{"formula": "tetragonal barium carbide", "sg": "I4/mmm, #139", "xc": "revPBE+D3", "volume [Å³ per atom]": 23.0}
{"formula": "spinel MnCr2S4", "sg": "Fd-3m", "xc": "MS2", "volume [Å³ per atom]": 18.3, "expt.": "volume 18.45 Å³/atom (diffraction)"}
{"formula": "alpha-ThC2", "sg": "C2/c", "xc": "BEEF-vdW", "volume [Å³ per atom]": 15.8, "expt.": "volume 14.69 Å³/atom (diffraction)"}
{"formula": "tin selenohypodiphosphate", "sg": "P21/c, #14", "xc": "r²SCAN", "volume [Å³ per atom]": 27.0, "expt.": "volume 25.23 Å³/atom (diffraction)"}
{"formula": "tarapacaite (potassium chromate)", "xc": "vdW-DF-cx", "volume [Å³ per atom]": 16.7, "expt.": "volume 16.84 Å³/atom (diffraction)"}
{"formula": "skutterudite CeRu4P12", "xc": "GGA-PBE", "volume [Å³ per atom]": 15.6}
{"formula": "CeRhIn5", "sg": "P4/mmm, #123", "xc": "BLYP", "volume [Å³ per atom]": 25.9}
{"formula": "PrFe4P12", "sg": "Im-3, #204", "xc": "GGA-PBEsol", "volume [Å³ per atom]": 13.6, "expt.": "volume 14.03 Å³/atom (diffraction)"}
{"formula": "alpha-quartz GeO2", "sg": "P3121", "xc": "optB86b-vdW", "volume [Å³ per atom]": 13.5, "expt.": "volume 13.54 Å³/atom (298 K, diffraction)"}
{"formula": "HoAu3", "sg": "Pmmn, #59", "xc": "HSE", "volume [Å³ per atom]": 19.6, "expt.": "volume 19.13 Å³/atom (diffraction)"}
{"formula": "ammonium chloride phase III", "xc": "revPBE", "volume [Å³ per atom]": 10.5}
{"formula": "Mo2N", "sg": "I41/amd", "xc": "HSE06+D3", "volume [Å³ per atom]": 11.4, "expt.": "volume 11.76 Å³/atom (diffraction)"}
{"formula": "Na2Mg(CO3)2", "sg": "R-3, #148", "xc": "optB88-vdW", "volume [Å³ per atom]": 10.5, "expt.": "volume 10.52 Å³/atom (diffraction)"}
{"formula": "delta-yttrium sulfide", "xc": "revPBE", "volume [Å³ per atom]": 24.6, "expt.": "volume 23.57 Å³/atom (293 K, diffraction)"}
{"formula": "PrNi5", "sg": "P6/mmm, #191", "xc": "optB88-vdW", "volume [Å³ per atom]": 14.2, "expt.": "volume 14.12 Å³/atom (diffraction)"}
{"formula": "rock-salt barium telluride", "xc": "PBE0", "volume [Å³ per atom]": 43.7, "expt.": "volume 42.62 Å³/atom (diffraction)"}